First-principles data

Formula & Symmetry & System & Functional & Remark & Theoretical band gap [eV] & measured \\
\hline
AlHf₂N & No. 166 & - & HSE06 hybrid DFT & - & 0.0 & - \\
ordered In₀.₇₅Ga₀.₂₅Sb₀.₅As₁.₅ & No. 156 & - & HSE06 hybrid DFT & - & 0.0 & - \\
Zr2Se3Te & P3m1 & on the lattice of Pt2Se3Te & HSEsol & - & 0.0 & - \\
ScAgGeO₄ & No. 82 & - & DD-RSH-CAM & - & 5.7 & - \\
B₄P₃Sb & No. 156 & - & PBE0-1/3 & - & 1.7 & - \\
ZnNa₄As₂ & No. 166 & -2.4% isotropic strain within the (0001) plane & DFT-LDA & - & 0.4 & - \\
BiAsSeTe₂ & No. 166 & at the lattice parameters of BiSbSeTe₂ & r2SCAN+rVV10 & - & 0.3 & - \\
InYSe₃ & No. 160 & - & SCAN0 & - & 2.4 & - \\
LaAuAl & Imm2 & on the lattice of LaZnAl & HSE06 hybrid DFT & - & 0.0 & - \\
Mo₂HfSiC₄ & No. 156 & at the lattice parameters of TiMo₂SiC₄ & r2SCAN meta-GGA & - & 0.0 & - \\
AlNiCoNb & No. 216 & uniaxial strain ε = +1% along [111] & DFT (PBEsol) & - & 0.0 & - \\
barium titanium sulfide & No. 65 & - & WC & - & 0.0 & BaTiS3 (hexagonal room-temperature phase, P63cm): band gap = 0.3 eV (300 K, scanning tunnelling spectroscopy) \\
ordered In₀.₈Al₀.₂As & No. 119 & - & GW (G₀W₀@r2SCAN) & - & 0.8 & - \\
MoCu₂Br₆ & No. 148 & +2.4% (0001) biaxial strain, out-of-plane dimension fixed & HSE06+D3(BJ) & doubtful & 0.4 & - \\
SnSb₂Te₄ & No. 166 & +1.2% isotropic strain within the (0001) plane & HISS & - & 0.6 & - \\
alpha-rhombohedral boron & - & at p = 2.5 GPa & HSE06 hybrid DFT & - & 2.1 & B (phase not stated) at ambient pressure: band gap = 1.5 eV (0 K) \\
pyrophyllite dehydroxylate (Al₂Si₄O₁₁) & - & +0.75% isotropic strain within the (001) plane & DD-PBE0 & - & 8.6 & - \\
Pb₃GeSn₂S₂Se₄ & No. 38 & - & HSE06 hybrid DFT & - & 0.5 & - \\
NiAgY & No. 74 & - & r2SCAN meta-GGA & - & 0.0 & - \\
NaGaGeO4 & I-4 & - & HSE06 hybrid DFT & - & 5.2 & - \\
BeZn3S4 & P-43m & +1.6% uniaxial strain along [001] & r2SCAN meta-GGA & - & 3.3 & - \\
Ga₄In₃SbAs₆ & No. 8 & - & DFT (PBEsol) & - & 0.0 & - \\
CrHf₂N₃ & No. 71 & +1.5% (001) biaxial strain, out-of-plane dimension fixed & DFT (PBEsol) & - & 0.0 & - \\
YCuMo2O8 & P-1 & - & HSE06 hybrid DFT & - & 2.1 & - \\